Computed values

r2SCAN meta-GGA predicts that CGe13 (I-4m2) has an E_f of 0.2 eV atom⁻¹.

HSE06 hybrid DFT predicts that the cesium cadmium tin iodide Cs2CdSnI6 (#225) has an E_f of -1.1 eV atom⁻¹.

MACE-MPA-0+D3(BJ) (machine-learned potential) gives Y2AlInO6 (P21/c) an E_f of -3.1 eV atom⁻¹.

rMS-RPBEl gives BaCaZn intermetallic (#107) an E_f of -0.1 eV atom⁻¹.

r2SCAN meta-GGA predicts that Mg2ZrPt3 intermetallic (#123) has an E_f of -1.0 eV atom⁻¹.

SevenNet-l3i5 (machine-learned potential) predicts that Ga2Ge2O7 (C2/m) has an E_f of -1.7 eV atom⁻¹.

HSE06 hybrid DFT gives FeB-type ZrSi (remark: doubtful: it includes the strain energy of another functional's geometry) an E_f of -1.0 eV atom⁻¹. Experimentally, it has a formation enthalpy of -35 kcal/mol (B27 orthorhombic).

GGA-PBEsol gives V4MnOs5 intermetallic (#38) an E_f of -0.1 eV atom⁻¹.

PBEsol+D3 gives the indium gallium aluminum nitride InGa3Al2N6 (#8) (remark: doubtful: it includes the strain energy of another functional's geometry) an E_f of -1.0 eV atom⁻¹.

r²SCAN+SOC predicts that CaGa2Al2 intermetallic (#129) has an E_f of -0.4 eV atom⁻¹.

RPA@r²SCAN predicts that SrAl2SnO6 (R3) has an E_f of -2.9 eV atom⁻¹.

optB86b-vdW predicts that the iron nickel telluride FeNi2Te4 (#12) (remark: doubtful: it includes the strain energy of another functional's geometry) has an E_f of -0.2 eV atom⁻¹.

optB86b-vdW gives VRuNi intermetallic (#187) an E_f of -0.1 eV atom⁻¹.

GGA-PBEsol gives Ta2RhCu intermetallic (#123) an E_f of -0.1 eV atom⁻¹.

SCAN gives tetragonal Fe2B (I4/mcm) (remark: doubtful: it includes the strain energy of another functional's geometry) an E_f of -0.3 eV atom⁻¹. As measured, Fe2B (I4/mcm) has a formation enthalpy of -66.9 kJ/mol (at 298 K).

PET-OMAD-S (machine-learned potential) gives the barium platinum sulfide BaPtS (#194) an E_f of -1.2 eV atom⁻¹.

DFT-LDA predicts that TiSi3C4 (#115) has an E_f of -0.1 eV atom⁻¹.

GGA-PBEsol gives K2Cd2STe2 (C2/m) an E_f of -0.8 eV atom⁻¹.

HSE06 hybrid DFT predicts that WMo2 (Cmmm) (remark: doubtful: it includes the strain energy of another functional's geometry) has an E_f of 0.0 eV atom⁻¹.

r2SCAN meta-GGA gives KNa2AsO4 (#121) an E_f of -1.9 eV atom⁻¹.

r2SCAN meta-GGA predicts that Sc4Se5S (#43) has an E_f of -2.0 eV atom⁻¹.

r2SCAN meta-GGA predicts that Na2GeBr2Cl2 (#65) has an E_f of -1.5 eV atom⁻¹.

MACE-MPA-0 (machine-learned potential) gives MgLa intermetallic (#129) an E_f of 0.0 eV atom⁻¹. As measured, MgLa (Pm-3m) has a formation enthalpy of -5.7 kcal/mol (298 K).

r²SCAN+rVV10 gives Y2CoGa3 (Cm) an E_f of -0.6 eV atom⁻¹.